Calculated properties

* tetragonal Hf1 La1 Pd2 (P4/mmm, no. 123): LDA calculated bandgap 0.0 eV
* InAlPAs (R3m), at 2 GPa: HSE06 calculated bandgap 2.1 eV
* monoclinic Cl4 F2 Rb2 Si1 (C2/m, no. 12): r²SCAN calculated bandgap 5.1 eV
* Ga4C3 (R-3m), +1.6% biaxial strain in the (0001) plane, other dimensions held: GW (G0W0@r2SCAN) calculated bandgap 1.0 eV
* tetragonal Hf2 Ir3 Mg1 (P4/mmm, no. 123): HSE06 calculated bandgap 0.0 eV
* orthorhombic In1 Rh2 Y2 (Immm, no. 71): r2SCAN+rVV10 calculated bandgap 0.0 eV
* fluorite-type cobalt disilicide: HISS calculated bandgap 0.0 eV
* NaLiCuPS4 (I-4), -0.8% biaxial strain in the (001) plane: LDA calculated bandgap 2.0 eV
* rhombohedral Bi1 Br6 K1 Na2 (R3, no. 146): DD-PBE0 calculated bandgap 5.6 eV
* orthorhombic Al1 Si2 Y2 (Immm, no. 71), +0.5% biaxial strain in the (001) plane: HISS calculated bandgap 0.0 eV
* tetragonal Al2 La1 Ni5 (I4/mmm, no. 139): HSE06 calculated bandgap 0.0 eV
* trigonal C6 V1 Zr5 (P-3m1, no. 164), on the lattice of Ta5VC6: HSE06 calculated bandgap 0.0 eV
* rhombohedral Lu3 Mo1 O6 (R-3, no. 148): mBEEF calculated bandgap 2.1 eV
* CaLa2Te3 (P-3m1), +3.6% shear strain between [0001] and [1-100]: r²SCAN calculated bandgap 0.0 eV
* HfSnO4 (I41/amd): TASK calculated bandgap 4.0 eV
* trigonal F1 O1 Ru1 (P3m1, no. 156): r2SCAN+rVV10+SOC calculated bandgap 0.2 eV
* trigonal S1 Se7 Ti1 Zr3 (P3m1, no. 156), +1% biaxial strain in the (0001) plane: HISS+SOC calculated bandgap 1.0 eV
* orthorhombic Cs2 Na2 Te4 Ti1 (C222, no. 21): DD-RSH-CAM calculated bandgap 3.0 eV
* rhombohedral Cd1 Mg1 O2 (R-3m, no. 166): r²SCAN calculated bandgap 2.0 eV
* orthorhombic cobalt digermanide (Cmce, no. 64): AM05 calculated bandgap 0.0 eV; vs experiment: CoGe2 (phase not stated): band gap = 0 eV (metallic, no gap)
* tetragonal Hf1 Zn2 Zr1 (P4mm, no. 99): LAK calculated bandgap 0.0 eV
* rhombohedral As2 Na4 Zn1 (R-3m, no. 166), -2.4% biaxial strain in the (0001) plane: MS2 calculated bandgap 0.9 eV
* trigonal As2 Cs1 Rb1 Zn2 (P-3m1, no. 164): r²SCAN calculated bandgap 0.7 eV
* ScPt5S (P4/mmm): HSE03+SOC calculated bandgap 0.0 eV
* Ni2B (P63/mmc), on the lattice of Pt2B: HSE06 calculated bandgap 0.0 eV; vs experiment: unstrained Ni2B (I4/mcm): band gap = 0 eV (metallic, no gap)
* rhombohedral Cl6 Hf1 Hg1 (R-3, no. 148), +4.5% uniaxial strain along [0001], other dimensions held: HISS calculated bandgap 3.9 eV
* MgLiVO4 (Cmcm): r²SCAN calculated bandgap 3.8 eV; vs experiment: band gap = 3.43 eV (powder, UV-Vis diffuse reflectance)
* orthorhombic Al2 Ga1 Ni1 Rh2 Ti3 (Amm2, no. 38): HSE06 calculated bandgap 0.0 eV
* trigonal Hg1 Se2 Te2 Zn3 (P3m1, no. 156), +3% uniaxial strain along [11-20], other dimensions held: HSE06 calculated bandgap 0.5 eV
* Zr2NbTiSi4 (Pm): HSE06 calculated bandgap 0.0 eV
* tetragonal Au1 Ca1 Zn3 (I4mm, no. 107): SOGGA11 calculated bandgap 0.0 eV
* orthorhombic Cd1 Hg2 S3 Te1 Zn1 (Amm2, no. 38), +4.5% shear strain between [010] and [001]: PBEsol calculated bandgap 0.0 eV